DFT results

- trigonal SnCSi [No. 156], (11-20) face, 3.6 Å thick film: DFT-HSE06 calculated smallest direct gap 1.876 eV
- trigonal Zr3CN2 [No. 164], neutral interstitial N, 36-atom cell, chemical potentials of the pure elements: DFT-PBEsol formation energy 2.2 eV
- trigonal Si2Sb3AsO14 [No. 143]: DFT-PBEsol (remark: doubtful) hole mass (harmonic mean over directions) 3.509 m_e
- In2GaSb3 [P3m1]: AM05 elastic constant C44 21.25 GPa
- orthorhombic ordered W0.75Mo0.25 [No. 65], (0 1 0) face, 8.9 Å thick film: DFT (LDA) (remark: doubtful: it includes the strain energy of another functional's geometry) surface energy 3.5 J/m2
- trigonal NbTa3Si4C8 [No. 156]: DFT-PBEsol density of states within about 0.4 eV of the Fermi level 0.238 states/eV per atom
- monoclinic MgV2O6 (magnesium metavanadate) [No. 12], (1 1 0) face, 13.0 Å thick film: CHGNet 0.3.0 (machine-learned potential) surface energy 0.4 J/m2
- trigonal MgSiN2 (magnesium silicon nitride) [No. 156]: DFT-PBEsol lattice constant a 3.086 Å, lattice constant c 5.272 Å, density 3.071 g/cm³, mean distance to the nearest neighbour 1.785 Å, shortest distance between two atoms 1.641 Å [experiment: MgSiN2 (Pna21): density 3140 kg/m³ (ceramic, 300 K)]
- fluorite-type CoSi2 [Fm-3m], Au substituting for Co, 1 in 8: DFT-PBEsol lattice constant a 5.379 Å, mean distance from the doped site to its 8 nearest neighbours 2.501 Å, change in volume per atom 3.843 %
- trigonal HgCd5S2Se4 [No. 156]: PET-MAD-S 1.6 (machine-learned potential) bulk modulus 51 GPa
- CoAg [P-6m2], (11-20) surface, 8.0 Å film: DFT-PBEsol surface energy 1.2 J/m2
- kagome iron germanide: DFT-PBE lattice constant a 4.969 Å, lattice constant c 4.059 Å, density 7.374 g/cm³, mean distance to the nearest neighbour 2.485 Å, shortest distance between two atoms 2.485 Å [experiment: a = 4.995, c = 4.053 Å (hexagonal B35 (CoSn-type) kagome, undistorted 1x1x1, single crystal, 300 K, single-crystal X-ray diffraction)]